| formula | space group | method | result | measured |
|---|---|---|---|---|
| monoclinic BiI | P2$_{1}$/m, #11 | PET-MAD, harmonic (on a structure that the potential relaxed and DFT didn't) | lowest optical phonon at Γ (negative if imaginary) by a learned potential 9 cm⁻¹; highest phonon at Γ without the LO shift by a learned potential 133 cm⁻¹; lowest phonon among the waves that double the cell (negative if imaginary) by a learned potential 6 cm⁻¹; most imaginary phonon (negative, or 0 if there is none) by a learned potential 0 cm⁻¹; top of the phonon spectrum by a learned potential 136 cm⁻¹; mean phonon frequency by a learned potential 69 cm⁻¹ | BiI (C2/m): highest zone-centre phonon 115 cm⁻¹ (polarised Raman at room temperature) |
| tetragonal NaRe$_{2}$O$_{6}$ | P4/mmm, #123 | PET-MAD, harmonic (on a structure that the potential relaxed and DFT didn't) | lowest optical phonon at Γ (negative if imaginary) by a learned potential 82 cm⁻¹; highest phonon at Γ without the LO shift by a learned potential 720 cm⁻¹; lowest phonon among the waves that double the cell (negative if imaginary) by a learned potential -67 cm⁻¹; most imaginary phonon (negative, or 0 if there is none) by a learned potential -67 cm⁻¹; top of the phonon spectrum by a learned potential 798 cm⁻¹ | - |
| monoclinic Te$_{4}$O$_{11}$F$_{2}$ | C2, #5 | a learned potential, harmonic, on a structure that the potential relaxed and DFT didn't | lowest optical phonon at Γ (negative if imaginary) by a learned potential 99 cm⁻¹; highest phonon at Γ without the LO shift by a learned potential 898 cm⁻¹; lowest phonon among the waves that double the cell (negative if imaginary) by a learned potential 55 cm⁻¹; most imaginary phonon (negative, or 0 if there is none) by a learned potential 0 cm⁻¹; top of the phonon spectrum by a learned potential 928 cm⁻¹; mean phonon frequency by a learned potential 432 cm⁻¹ | - |
| monoclinic Ag$_{2}$HfS$_{3}$ | C2/c, #15 | a learned potential, harmonic, on a structure that the potential relaxed and DFT didn't | lowest optical phonon at Γ (negative if imaginary) by a learned potential -40 cm⁻¹; highest phonon at Γ without the LO shift by a learned potential 361 cm⁻¹; lowest phonon among the waves that double the cell (negative if imaginary) by a learned potential -52 cm⁻¹; most imaginary phonon (negative, or 0 if there is none) by a learned potential -52 cm⁻¹; top of the phonon spectrum by a learned potential 364 cm⁻¹ | - |
| Ba4Sb2O | I4mm | a learned potential, harmonic, on a structure that the potential relaxed and DFT didn't | lowest optical phonon at Γ (negative if imaginary) by a learned potential 54 cm⁻¹; highest phonon at Γ without the LO shift by a learned potential 237 cm⁻¹; lowest phonon among the waves that double the cell (negative if imaginary) by a learned potential 26 cm⁻¹; most imaginary phonon (negative, or 0 if there is none) by a learned potential 0 cm⁻¹; top of the phonon spectrum by a learned potential 363 cm⁻¹; mean phonon frequency by a learned potential 109 cm⁻¹ | - |
| triclinic K$_{3}$Ag$_{3}$F$_{13}$ | P1, #1 | PET-OMat, harmonic (on a structure that the potential relaxed and DFT didn't) | lowest optical phonon at Γ (negative if imaginary) by a learned potential 27 cm⁻¹; highest phonon at Γ without the LO shift by a learned potential 583 cm⁻¹; lowest phonon among the waves that double the cell (negative if imaginary) by a learned potential 10 cm⁻¹; most imaginary phonon (negative, or 0 if there is none) by a learned potential 0 cm⁻¹; top of the phonon spectrum by a learned potential 602 cm⁻¹; mean phonon frequency by a learned potential 217 cm⁻¹ | - |
| tetragonal Cs$_{2}$CoH$_{7}$ | P$\bar{4}$2m, #111 | PET-OMat, harmonic (on a structure that the potential relaxed and DFT didn't) | lowest optical phonon at Γ (negative if imaginary) by a learned potential -425 cm⁻¹; highest phonon at Γ without the LO shift by a learned potential 2118 cm⁻¹; lowest phonon among the waves that double the cell (negative if imaginary) by a learned potential -425 cm⁻¹; most imaginary phonon (negative, or 0 if there is none) by a learned potential -425 cm⁻¹; top of the phonon spectrum by a learned potential 2119 cm⁻¹ | - |
| monoclinic Ba$_{4}$CdZnP$_{4}$ | Cm, #8 | a learned potential, harmonic, on a structure that the potential relaxed and DFT didn't | lowest optical phonon at Γ (negative if imaginary) by a learned potential 47 cm⁻¹; highest phonon at Γ without the LO shift by a learned potential 266 cm⁻¹; lowest phonon among the waves that double the cell (negative if imaginary) by a learned potential 33 cm⁻¹; most imaginary phonon (negative, or 0 if there is none) by a learned potential 0 cm⁻¹; top of the phonon spectrum by a learned potential 294 cm⁻¹; mean phonon frequency by a learned potential 145 cm⁻¹ | - |
| orthorhombic CaCo$_{4}$O$_{5}$ | Pbcn, #60 | a learned potential, harmonic, on a structure that the potential relaxed and DFT didn't | lowest optical phonon at Γ (negative if imaginary) by a learned potential 43 cm⁻¹; highest phonon at Γ without the LO shift by a learned potential 581 cm⁻¹; lowest phonon among the waves that double the cell (negative if imaginary) by a learned potential 23 cm⁻¹; most imaginary phonon (negative, or 0 if there is none) by a learned potential 0 cm⁻¹; top of the phonon spectrum by a learned potential 584 cm⁻¹; mean phonon frequency by a learned potential 317 cm⁻¹ | - |
| MoTc2Ga2Ge4 | I4mm | PET-MAD, harmonic (on a structure that the potential relaxed and DFT didn't) | lowest optical phonon at Γ (negative if imaginary) by a learned potential 91 cm⁻¹; highest phonon at Γ without the LO shift by a learned potential 264 cm⁻¹; lowest phonon among the waves that double the cell (negative if imaginary) by a learned potential 49 cm⁻¹; most imaginary phonon (negative, or 0 if there is none) by a learned potential 0 cm⁻¹; top of the phonon spectrum by a learned potential 276 cm⁻¹; mean phonon frequency by a learned potential 178 cm⁻¹ | - |
| tetragonal NaCa$_{2}$N$_{6}$ | I4/mmm, #139 | PET-MAD, harmonic (on a structure that the potential relaxed and DFT didn't) | lowest optical phonon at Γ (negative if imaginary) by a learned potential 98 cm⁻¹; highest phonon at Γ without the LO shift by a learned potential 1841 cm⁻¹; lowest phonon among the waves that double the cell (negative if imaginary) by a learned potential 39 cm⁻¹; most imaginary phonon (negative, or 0 if there is none) by a learned potential 0 cm⁻¹; top of the phonon spectrum by a learned potential 1843 cm⁻¹; mean phonon frequency by a learned potential 382 cm⁻¹ | - |
| tetragonal PrMg$_{2}$Zn$_{4}$ | I4/mmm, #139 | PET-OMat, harmonic (on a structure that the potential relaxed and DFT didn't) | lowest optical phonon at Γ (negative if imaginary) by a learned potential 71 cm⁻¹; highest phonon at Γ without the LO shift by a learned potential 361 cm⁻¹; lowest phonon among the waves that double the cell (negative if imaginary) by a learned potential -32 cm⁻¹; most imaginary phonon (negative, or 0 if there is none) by a learned potential -32 cm⁻¹; top of the phonon spectrum by a learned potential 361 cm⁻¹ | - |